Computed values

nickel oxide (NiO) (R3̄m), +0.75% strain applied along the [11̄00] axis by PET-OMat-S (machine-learned potential) -> elastic strain energy 0.326 meV per atom, uniaxial tensile stress (negative in compression) 1.561 GPa
manganese(III) oxide (Mn₂O₃) (R3̄) by MGGAC -> electronic density of states near the Fermi level (within about 0.2 eV) 0.849 states/eV per atom, highest spin magnetic moment among all atomic sites 3.323 μB; vs experimental value: Mn2O3 (Pbca): ordered moment = 4.2 μB (for Mn, 2 K, neutron powder diffraction)
Ba3ZnTaNbO9 (P3m1) by r2SCAN (remark: doubtful) -> reciprocal of the direction-averaged inverse hole effective mass 1.223 mₑ
BaSrCr4O8 (P-31m) by HSE06 -> calculated band gap 0.00 eV
MnRh2In (P4/mmm), +1% biaxial strain in the (001) plane by WC -> total magnetic moment per atom 1.09 Bohr magnetons per atom
SrEu4Mg (P4/mmm) by HSE06 -> electronic density of states near the Fermi level (within about 0.2 eV) 0.847 states/eV per atom, near-EF spin polarization 15.62 %, G_VRH 9.13 GPa, E_Hill 22.32 GPa, C11 24.45 GPa, C12 6.65 GPa
Mg₂ScPd₃ (P4/mmm) by vdW-DF-C09 -> electronic density of states near the Fermi level (within about 0.2 eV) 0.446 states/eV per atom
Zn₆STe₅ (P3m1), +3% (101̄0) biaxial strain by PBEsol -> elastic strain energy 13.59 meV per atom, average in-plane stress (tensile positive) 2.745 GPa
La₃Rh₂ZnGa₂ (Imm2) by PET-OMat-S (machine-learned potential) -> volume per atom 23.6 Å^3/atom
fluorite-type palladium dihydride by r2SCAN -> volume per atom 7.3 Å^3/atom
La₅ZnPb₃ (P6₃/mcm), -0.8% (0001) biaxial strain by r2SCAN+rVV10 -> calculated band gap 0.00 eV
L12 Fe₃Ga (Pm3̄m), 120° magnetically ordered state by SOGGA -> electronic density of states near the Fermi level (within about 0.2 eV) 1.328 states/eV per atom, avg. Fermi velocity vF 1.278 10⁵ m/s, highest spin magnetic moment among all atomic sites 1.961 μB, energy difference E − E(ferromagnetic start) 254.6 meV per Fe atom; vs experimental value: Fe3Ga (Fm-3m): ordered moment = 2.5 μB (for Fe)
PuNTe (P4/nmm), +3% (001) biaxial strain by PBEsol -> volume per atom 18.8 Å^3/atom
Au₂CuSn₄ (R3̄m) by r2SCAN -> volume per atom 22.7 Å^3/atom
Li₇Ni₃ (C2/m) by N12 -> E_form 0.15 eV per atom
SnGe₆Se₃Te₄ (R3m) by SCAN+rVV10 (remark: doubtful: it includes the strain energy of another functional's geometry) -> E_form -0.12 eV per atom
ScCr₅ (C2/m) by LDA (remark: doubtful: it includes the strain energy of another functional's geometry) -> E_form 0.23 eV per atom
LaCr₂Ga₂ (I4/mmm) by PBEsol -> total magnetic moment per atom 0.00 Bohr magnetons per atom
Sn₂S₂TeSe (Pmc2₁) by SCAN+rVV10 (remark: doubtful: it includes the strain energy of another functional's geometry) -> E_form -0.32 eV per atom
C4H7I2NS2 (Cc), at 2.5 GPa by HSE06+D3(BJ) -> calculated minimum direct band gap 3.356 eV
BeGa₂Te₄ (I4̄), +1% (001) biaxial strain by HSE06 -> calculated minimum direct band gap 1.871 eV, reciprocal of the direction-averaged inverse hole effective mass 0.266 mₑ, elastic strain energy 1.122 meV per atom, average in-plane stress (tensile positive) 0.658 GPa
VW₃ (Immm) by r2SCAN -> electronic density of states near the Fermi level (within about 0.2 eV) 0.376 states/eV per atom, avg. Fermi velocity vF 7.175 10⁵ m/s
Sn₄H₆Cl₁₀Ge₄ (P1̄) by HSE06+D3 -> ρ_calc 2.900 g cm⁻³, avg. NN distance rNN 1.965 Å, a-axis length 6.688 Å, lattice parameter b 9.998 Å, unit-cell edge length c 9.952 Å, average Sn-site bond length (first coordination sphere) 1.701 Å
SrPb5Se6 (C2/m) by MGGAC -> electron band mass 0.22 mₑ